{"formula": "Zr2Mo3Cr", "sg": "R-3m, no. 166", "xc": "HSE06", "calculated energy band gap [eV]": 0.00}
{"formula": "WSnS2Se2", "sg": "P-3m1, no. 164", "xc": "HSE06", "calculated energy band gap [eV]": 0.00}
{"formula": "FeRhSi2", "sg": "P4/mmm", "xc": "BLYP", "calculated energy band gap [eV]": 0.00}
{"formula": "Pb2TeSe6", "sg": "C2/m, no. 12", "xc": "HSE06", "calculated energy band gap [eV]": 0.00}
{"formula": "MgTi2Sn", "sg": "P4/mmm, no. 123", "xc": "SCAN", "calculated energy band gap [eV]": 0.00}
{"formula": "LuOs2Si2", "sg": "I4/mmm, no. 139", "xc": "AM05+U", "calculated energy band gap [eV]": 0.00}
{"formula": "PtNi3", "sg": "R-3m, no. 166", "case": "+4.5% shear, axes [1-100] and [0001]", "xc": "r2SCAN", "calculated energy band gap [eV]": 0.00}
{"formula": "N", "sg": "C2/c, no. 15", "case": "P = 8 GPa", "measured": "N2 (Pa-3): optical gap = 8.5 eV (film, 6 K, VUV absorption)", "xc": "HSE06+D3(BJ)", "calculated energy band gap [eV]": 8.45}
{"formula": "TiPdGe", "sg": "P-62m", "case": "+1% uniaxial strain along [11-20], other dimensions held", "xc": "HSE06", "calculated energy band gap [eV]": 0.00}
{"formula": "epsilon-InSe", "sg": "P-6m2, no. 187", "case": "P = 2 GPa", "measured": "InSe (P-6m2) at ambient pressure: band gap = 1.31 eV (4 K, near-band-edge photoluminescence peak)", "xc": "HSE06+D3(BJ)", "calculated energy band gap [eV]": 1.20}
{"formula": "MgZrCu4", "sg": "F-43m", "xc": "HSE06", "calculated energy band gap [eV]": 0.00}
{"formula": "MgAg2TiSe4", "sg": "I-4, no. 82", "case": "+2.25% shear, axes [110] and [001]", "xc": "TPSSh", "calculated energy band gap [eV]": 1.77}
{"formula": "Cd2SSe", "sg": "P-4m2", "case": "+1.5% biaxial strain in the (110) plane", "xc": "evGW@r2SCAN", "calculated energy band gap [eV]": 1.76}
{"formula": "Ga2AlP3", "sg": "I-4m2, no. 119", "case": "biaxially strained by +3% in the (001) plane, cell otherwise fixed", "xc": "rSCAN", "calculated energy band gap [eV]": 1.79}
{"formula": "GeSi2", "sg": "P-3m1", "case": "at 1.5 GPa", "xc": "ωB97X", "calculated energy band gap [eV]": 5.28}
{"formula": "Ba2NiLi", "sg": "R3m, no. 160", "xc": "r2SCAN+rVV10", "calculated energy band gap [eV]": 0.00}
{"formula": "arsenopyrite-type IrN2", "case": "(010)-plane biaxial strain: -2.4%", "xc": "LDA", "calculated energy band gap [eV]": 0.58}
{"formula": "Ba2ScSbO6", "sg": "Fm-3m", "case": "on the lattice of Ba2GaSbO6", "measured": "unstrained Ba2ScSbO6 (Fm-3m): band gap = 4.2 eV (powder, diffuse reflectance)", "xc": "HSE06", "calculated energy band gap [eV]": 6.05}
{"formula": "ZrAuGa", "sg": "F-43m", "xc": "LDA", "calculated energy band gap [eV]": 0.63}
{"formula": "Al2NP", "sg": "Pmn21", "case": "+3% biaxial strain in the (001) plane, other dimensions held", "xc": "r2SCAN", "calculated energy band gap [eV]": 0.56}
{"formula": "TiHf2O6", "sg": "P-31m", "xc": "LDA", "calculated energy band gap [eV]": 2.26}
{"formula": "Ti2ZrZn3", "sg": "P4/mmm, no. 123", "case": "constrained to the Ti2NbZn3 lattice", "xc": "PBEsol", "calculated energy band gap [eV]": 0.00}
{"formula": "InGa4AsN3Sb", "sg": "Cm, no. 8", "xc": "HSE06", "calculated energy band gap [eV]": 0.00}
{"formula": "Ge4Sn2S4TeSe", "sg": "Cm, no. 8", "xc": "PBEsol", "calculated energy band gap [eV]": 0.18}